DFT results

Crystal  Space group  Case  measured  Method  Result
trigonal ScAl<sub>2</sub>F<sub>9</sub>  P-3m1  -  -  DFT (r2SCAN)  density ρ 2.85 g/cm3; decomposition energy (negative if stable) 15 meV/atom; crystal binding energy relative to isolated atoms 5.58 eV atom⁻¹
cubic Co<sub>21</sub>Sn<sub>2</sub>B<sub>6</sub>  Fm-3m  j: 1.25, double counting: fixed, bands: r2scan, kelvin: 600  -  r2SCAN+DMFT at 600 K with J = 1.25 eV and a fixed double counting, paramagnetic  PM-state E<sub>gap</sub> (DMFT) 0.0 eV; largest long-lived local moment along one axis in paramagnetic DMFT 0.94 μB; largest single-axis instantaneous local moment from dynamical mean-field theory 1.74 μB
trigonal SiAs<sub>4</sub>Te<sub>7</sub>  P-3m1  -  -  vdW-DF-cx  V/N 27 A^3/atom
Co(NO3)2·2H2O  P21/c  -  Co(NO3)2(H2O)2 (phase not stated): formation enthalpy = -244.2 kcal/mol (298 K)  r2SCAN+U+rVV10  heat of formation -0.8 eV atom⁻¹
cubic Be<sub>3</sub>N<sub>2</sub>  -  -  volume = 6.75 Å³/atom (diffraction)  DFT (r2SCAN)  V/N 7 A^3/atom
monoclinic NiVO<sub>4</sub>  C2/c  -  -  r2SCAN+U  bulk modulus B 92 GPa
rhombohedral Ba<sub>2</sub>NH  R-3m  -  -  DFT (r2SCAN)  calculated electronic band gap 1.4 eV
monoclinic AlPO<sub>4</sub>  P2<sub>1</sub>  -  AlPO4 (P3221): volume = 12.88 Å³/atom (298 K, diffraction)  DFT (r2SCAN)  V/N 15 A^3/atom
CaAu  Cmcm  -  -  DFT (r2SCAN)  bulk modulus B 53 GPa
monoclinic Na<sub>6</sub>Ti<sub>2</sub>O<sub>7</sub>  P2/c  -  -  DFT (r2SCAN)  bulk modulus B 49 GPa
PrMn4Al8  I4/mmm  -  -  DFT (r2SCAN)  V/N 16 A^3/atom
tetragonal Fe<sub>3</sub>Co<sub>4</sub>Al  P4/mmm  -  -  DFT (r2SCAN)  V/N 11 A^3/atom